DFT results

Formula & Space group & System & Method & Remark & Result & measured \\
\hline
Cu2ZnSnS4 & I-42m & In substituting for Zn, 1 in 4 & LDA & doubtful: it includes the strain energy of another functional's geometry & substitution energy 1.09 eV & - \\
orthorhombic GeS & - & freestanding sheet, 1-layer slab & PBE0@PBE & - & ionization energy 5.66 eV & GeS (orthorhombic (GeS-type, Pnma)): ionisation energy 5.7 eV (photoemission) \\
calcite CaCO3 & R-3c & - & GGA-PBE & - & lattice constant a 5.054 Å; lattice constant c 17.24 Å; density 2.615 g/cm³; mean distance to the nearest neighbour 1.517 Å; mean distance from C to its 3 nearest neighbours 1.300 Å & a = 4.989, c = 17.08 Å (calcite, X-ray powder diffraction), density 2.71 g/cm³ (calcite, 298 K) \\
wurtzite SiC (10-10) surface & - & 5.3 Å slab, dangling bonds saturated with H & HSE06@PBE & - & electron affinity 1.27 eV & - \\